Calculated properties

Within hybrid DFT (HSE06), RuNiLaGe2 (space group I-4m2, tetragonal) is found to have a V/N of 17.9 Å³ per atom.
As measured, unstrained TaS2 (Fmm2) has a volume of 35.06 Å³/atom (diffraction). TaS2 (space group R-3m, rhombohedral) (-1.6% (0001) biaxial strain) was studied in rVV10, where its V/N equals 19.8 Å³ per atom.
When unstrained TiO (Fm-3m) is measured, the volume is 9.89 Å³/atom (diffraction). Within AM05+U, TiO (space group P-62m) (-1.6% biaxial strain in the (10-10) plane) is found to have a V/N of 10.4 Å³ per atom.
Within DFT (PBEsol), AlInO3 (space group R3m, rhombohedral) is found to have a V/N of 10.9 Å³ per atom.
ZrHfPbCaO6 (space group Cm, monoclinic) was studied in MS-B86bl, where its V/N equals 13.7 Å³ per atom.
zinc-blende Si0.5Ge0.5 (space group F-43m, cubic) (-1% (110) biaxial strain) was studied in DFT (r2SCAN), where its V/N equals 21.0 Å³ per atom.
Al7P2As3Sb2 (space group R3m, rhombohedral) (-1.5% (10-10) biaxial strain) was studied in DFT (PBEsol), where its V/N equals 23.3 Å³ per atom.
Experimentally, GaKO2 (Pbca) has a volume of 15.07 Å³/atom (diffraction). GaKO2 (space group P-3m1, trigonal) was studied in PET-MAD-S 1.6 (machine-learned potential), where its V/N equals 12.2 Å³ per atom.
Within r²SCAN+D3(BJ)-ATM, K2Ba2BiSb (space group P-4m2) is found to have a V/N of 47.0 Å³ per atom.
When Ir (Fm-3m) is measured, the volume is 14.15 Å³/atom (diffraction). hexagonal close-packed Ir was studied in DFT (r2SCAN), where its V/N equals 14.4 Å³ per atom.
Experiment gives Se (P21/c) a volume of 29.25 Å³/atom (150 K, diffraction). Within vdW-DF-cx, Se (space group I4/mmm) is found to have a V/N of 23.0 Å³ per atom.
PbSiO4 (space group P2221, orthorhombic) was studied in vdW-DF3-opt1 (remark: doubtful: it relaxed to a cell whose proportions differ from the given one's by over 8%), where its V/N equals 16.7 Å³ per atom.
Sr2N2Cl (space group C2/c, monoclinic) was studied in PET-OMAD-S (machine-learned potential), where its V/N equals 19.3 Å³ per atom.
AlSiCN (space group P3m1, trigonal) (+1.5% (11-20) biaxial strain) was studied in DFT (LDA), where its V/N equals 10.4 Å³ per atom.
Within SOGGA, NiAl2 (space group Fm-3m) is found to have a V/N of 14.8 Å³ per atom.
NiAs-type BeTe (space group P63/mmc, hexagonal) was studied in rSCAN, where its V/N equals 19.4 Å³ per atom.
Ga4Re3MnSi4 (space group I4mm, tetragonal) was studied in PET-OMat-S (machine-learned potential), where its V/N equals 13.7 Å³ per atom.
Within MACE-MPA-0 (machine-learned potential), ZnSr2BaSi2O8 (space group P-3m1, trigonal) is found to have a V/N of 13.7 Å³ per atom.
BiCaPb2Br2Cl (space group P4/mmm, tetragonal) was studied in DFT (PBEsol), where its V/N equals 33.9 Å³ per atom.
As measured, CaZrO3 (Pm-3m) has a volume of 12.99 Å³/atom (diffraction). Within rigid-ion Morse (force field), cubic CaZrO3 (space group Pm-3m) is found to have a V/N of 14.0 Å³ per atom.
Cu4Ni (space group I4/m, tetragonal) (+2.4% (001) biaxial strain) was studied in HSE03, where its V/N equals 11.8 Å³ per atom.
Experiment gives RuBaO3 (R-3m) a volume of 13.78 Å³/atom (diffraction). nine-layer rhombohedral RuBaO3 was studied in HSE12s+SOC, where its V/N equals 13.7 Å³ per atom.
Hf3WS8 (space group P-6m2, hexagonal) was studied in rVV10, where its V/N equals 21.5 Å³ per atom.
In2SbTe (space group P4/mmm, tetragonal) was studied in PET-OMAD-S (machine-learned potential), where its V/N equals 28.1 Å³ per atom.
ordered Ge0.25Si0.75 (space group Pmmn, orthorhombic) (-1.5% (001) biaxial strain) was studied in DFT (LDA), where its V/N equals 20.0 Å³ per atom.
Measurements on TiCaO3 (Pnma) find a volume of 11.17 Å³/atom (298 K, diffraction). Within DFT (PBEsol), TiCaO3 (space group Imma, orthorhombic) is found to have a V/N of 11.1 Å³ per atom.
Within CHGNet 0.3.0 (machine-learned potential), ordered SiZr0.5Ti0.5O4 (space group Imm2, orthorhombic) is found to have a V/N of 10.0 Å³ per atom.
ZnCd4S2Se3 (space group R3m) was studied in Stillinger-Weber (force field), where its V/N equals 25.4 Å³ per atom.
In the lab, OsO4 (C2) at ambient pressure shows a volume of 16.43 Å³/atom (diffraction). Within r²SCAN+rVV10+SOC, OsO4 (space group I-42m, tetragonal) (at p = 8 GPa) is found to have a V/N of 12.0 Å³ per atom.
In2CuCo (space group Imm2, orthorhombic) was studied in hybrid DFT (HSE06) (remark: doubtful: the cell isn't fully relaxed), where its V/N equals 18.1 Å³ per atom.
SnIrV (space group F-43m, cubic) was studied in hybrid DFT (HSE06), where its V/N equals 18.3 Å³ per atom.
Within GFN1-xTB (tight binding), MoWS6 (space group C2/m) is found to have a V/N of 19.3 Å³ per atom.